{"formula": "PbSe", "case": "(110) film, approx. thickness 13 Å, Cd instead of the outermost Pb", "xc": "r²SCAN+rVV10", "electron affinity χ [eV]": 4.8}
{"formula": "beta-PtI2", "sg": "P21/c", "case": "(001) surface, film thickness 6.7 Å", "xc": "PBEsol", "surface formation energy [J m-2]": 0.4}
{"formula": "Al", "case": "(001) surface, film thickness 4.0 Å", "xc": "LDA", "N(E) within ~0.2 eV of E_F [states/eV per atom]": 0.501}
{"formula": "cubic ordered Sc0.75Al0.25N", "sg": "Pm-3m", "xc": "PBEsol", "computed band gap E_g [eV]": 0.3}
{"formula": "tetragonal GeSc2Te4", "sg": "I-4m2", "case": "(100) surface, film thickness 5.9 Å", "xc": "PBE", "electron affinity χ [eV]": 4.2}
{"formula": "tetragonal La2Rh2Cd", "sg": "P4/mbm", "xc": "r²SCAN", "computed band gap E_g [eV]": 0.0}
{"formula": "TiSe2", "case": "Bi_Ti center in a sheet, with 14.3% bismuth", "xc": "optB88-vdW", "N(E) within ~0.4 eV of E_F [states/eV per atom]": 0.201}
{"formula": "trigonal ordered In0.5Ga0.25Al0.25N", "sg": "P3m1", "case": "(11-20) surface, film thickness 8.4 Å", "xc": "PBE", "electron affinity χ [eV]": 4.5}
{"formula": "orthorhombic InBr", "sg": "Cmcm", "case": "(010) surface, film thickness 12.1 Å", "xc": "r²SCAN", "IP [eV]": 4.4}
{"formula": "orthorhombic ordered Zr0.5Ti0.5Si", "sg": "Pmn21", "case": "(100) surface, film thickness 5.6 Å", "xc": "PBEsol", "work function Φ [eV]": 3.9}
{"formula": "orthorhombic PdSeS", "sg": "Pca21", "case": "(100) surface, film thickness 8.5 Å", "xc": "PBE", "electron affinity χ [eV]": 5.0}
{"formula": "rhombohedral ordered Ta0.5Nb0.5C", "sg": "R-3m", "case": "V_C⁰ center, 28-atom supercell, elemental reference states", "xc": "LDA", "E_f [eV]": 0.3}
{"formula": "3R-NbS2", "sg": "R3m", "case": "sheet, layer count 4", "xc": "r²SCAN+D3(BJ)", "work function Φ [eV]": 6.3}
{"formula": "orthorhombic CoPt2Ni", "sg": "Cmmm", "xc": "PBEsol", "N(E) within ~0.4 eV of E_F [states/eV per atom]": 1.291, "spin polarisation of the electronic states near the Fermi level [%]": -46.21, "maximum atom-resolved spin moment [μB]": 1.915}
{"formula": "2H delafossite CuInO2", "case": "Li_i⁰ center, 32-atom supercell, elemental reference states", "xc": "PBEsol", "E_f [eV]": -0.5}
{"formula": "In9Ga3Se6TeS5", "sg": "P31m", "xc": "PBE+D3(BJ)", "orientationally averaged effective hole mass (harmonic average) [m_e]": 0.207, "ΔH_mix relative to In3GaSe2S2 (P3m1) and In3GaSe2Te2 (P3m1) [meV per atom]": -0.213}
{"formula": "Pd7Ga3", "sg": "C2/m", "case": "In substituting for Pd (site 4 of 4), 14.3% In", "xc": "r²SCAN", "N(E) within ~0.4 eV of E_F [states/eV per atom]": 0.348}
{"formula": "CoS2", "sg": "Pa-3", "xc": "PBEsol", "mean atomic volume [Å³/atom]": 13, "measured": "volume 14.16 Å³/atom (295 K, diffraction)"}
{"formula": "tetragonal Ru2Ir2CuAl3", "sg": "I-4m2", "xc": "PBEsol", "unit cell dimension a [Å]": 4.198, "c-axis length [Å]": 11.89}
{"formula": "rhombohedral ordered Si0.5Ge0.25Sn0.25", "sg": "R3m", "case": "(11-20) surface, d_slab = 6.1 Å, hydrogen termination", "xc": "HSE06", "IP [eV]": 5.1}
{"formula": "InGaO3", "sg": "R32", "case": "Zn substituting for In, 25% Zn", "xc": "PBEsol", "unit cell dimension a [Å]": 5.232, "c-axis length [Å]": 13.85, "average of the 6 shortest interatomic distances from the doping site [Å]": 2.117, "volume change per atom [%]": -2.432}
{"formula": "rhombohedral Bi2Te2Se", "sg": "R-3m", "case": "sheet, layer count 2", "xc": "PBE0@PBE", "computed band gap E_g [eV]": 1.2, "measured": "bulk Bi2Te2Se (R-3m): band gap 0.3 eV"}
{"formula": "rhombohedral ordered In0.5Ga0.5As0.5Sb0.5", "sg": "R3m", "case": "Sn_Ga center, 1 out of 7", "xc": "PET-OMAD-S (machine-learned potential)", "energy of substitution [eV]": 0.4}
{"formula": "alpha-V2O5", "case": "Sn_V center, with 25% tin", "xc": "PBE+D3(BJ)", "remark": "doubtful: the moment doesn't fit the electron count, so bands are partly filled on this k-mesh", "total spin moment per cell [μB]": 0.855, "maximum atom-resolved spin moment [μB]": 0.441}